First-principles data

Rb4ZrO4 in P-421c by HSE06 hybrid DFT -> computed band-gap energy 4.53 eV
Hf2CuCd in P4/nmm by r2SCAN meta-GGA -> total magnetic moment per atom 0.00 μB per atom
MgCoGa2 in Pnma, (010) surface, no spin by r2SCAN meta-GGA -> E_surf 1.32 J/m²
tetragonal ZrOS in P4/nmm, (001) surface plane by r2SCAN meta-GGA -> E_surf 0.47 J/m²
Sb solute in Ag under −0.2 GPa at T = 290 °C by DFT (PBEsol) (remark: positive pressure is hydrostatic tension) -> impurity relaxation volume 6.74 Å³, jump attempt frequency 2.10 THz
hexagonal perovskite Ba5Ta4O15, ion: Mn4+ by a hybrid's calculation of manganese's light (HSE06 ΔSCF on r2SCAN+U's structure, scaled to measurement) -> Mn⁴⁺ ²E emission energy 1.80 eV
Pd4S in Cmcm by r2SCAN meta-GGA -> atomic volume 16.8 Å³ per atom
Pr2Co2Si2Cl in P-4m2 by r2SCAN meta-GGA (remark: 4f moments left out) -> total magnetic moment per atom 0.00 μB per atom
LiScF4 in I41/a by r2SCAN meta-GGA -> formation energy from the elements -3.90 eV atom⁻¹
CaScRh2 in Fm-3m by DFT (PBE) -> computed band-gap energy 0.00 eV
arsenic-doped ZnTe with a dopant concentration of 10^19.86 cm⁻³, grown at 1000 °C and anion share 0.1 by r2SCAN -> log₁₀(p/cm⁻³) 19.86, base-10 logarithm of the compensating charge per cubic centimeter 15.88, log10 of the solubility limit in cm⁻³ 20.47, dopant supersaturation -0.360 eV
Tl2Bi3Cu3S7 in Cm by r2SCAN meta-GGA -> atomic volume 23.6 Å³ per atom